Simulation summary

Li2Pb3PuS6 [C2/m] by r²SCAN → volume 23.6 Å^3/atom
La2MnIr4Ga3 [P-4m2] by r²SCAN → volume 18.9 Å^3/atom
Sc4SiAsSe2 [P2/m] by r²SCAN → volume 20.6 Å^3/atom
half-Heusler MnPtSn by r²SCAN → volume 19.9 Å^3/atom [measured: volume 20.47 Å³/atom (diffraction)]
CuHg2NiF8 [P-1] by r2SCAN+U → volume 13.1 Å^3/atom
LaTa2Ru2 [I4/mmm] by r²SCAN → volume 20.9 Å^3/atom
Cs2NaC6N9 [P63/m] by r²SCAN → volume 17.4 Å^3/atom
Ca2Pd4Ga3 [Cmce] by r²SCAN → volume 17.9 Å^3/atom
Pb3O2I2 [Pnma] by r2SCAN+rVV10 → volume 28.4 Å^3/atom [measured: volume 28.44 Å³/atom (diffraction)]
Co2Zr3B2N3 [I4/mmm] by r²SCAN → volume 10.6 Å^3/atom
Tm2Al3Si2 [C2/m] by r²SCAN → volume 18.3 Å^3/atom [measured: volume 18.33 Å³/atom (diffraction)]
Y4MgCr3O12 [P-1] by r2SCAN+U → volume 11.0 Å^3/atom
Li4PmTm3Se8 [R-3m] by r²SCAN → volume 23.0 Å^3/atom
HfZr2Cu [P4/mmm] by r²SCAN → volume 20.0 Å^3/atom
Ag2BiTe3 [Cmcm] by r2SCAN+rVV10 → volume 27.6 Å^3/atom
Li4Cu3FeO8 [R-3m] by r2SCAN+U → volume 8.7 Å^3/atom